Simulation summary

Ga7Te10 (R32) by PET-OMat-S+D3(BJ) (machine-learned potential) → formation energy -0.29 eV per atom; vs lab value: formation enthalpy = -958 kJ/mol (relying on a tabulated enthalpy of Ga₂Te₃, at 298 K, by the electromotive force method)
Cr5Ir (P4/mmm) by DFT-PBEsol → formation energy 0.02 eV per atom
Mn4GaAl5 (C2/m) by r²SCAN+rVV10 → formation energy -0.24 eV per atom
HfNbAg (P4/nmm) by OFR2 (remark: doubtful: it includes the strain energy of another functional's geometry) → formation energy -0.09 eV per atom
MgHgS2 (Pmc2_1) by PBEsol+D3(BJ) (remark: doubtful: it includes the strain energy of another functional's geometry) → formation energy -0.87 eV per atom
RbNa4I5 (C2/m) by r²SCAN+rVV10 → formation energy -1.70 eV per atom
Pt3TeS5 (Cm), sheet, 1 layer by r²SCAN+D3(BJ) → formation energy -0.38 eV per atom
Mo5S6Se4 (Cm), sheet, 1 layer by r²SCAN+D3(BJ)-ATM (remark: doubtful: it includes the strain energy of another functional's geometry) → formation energy -0.88 eV per atom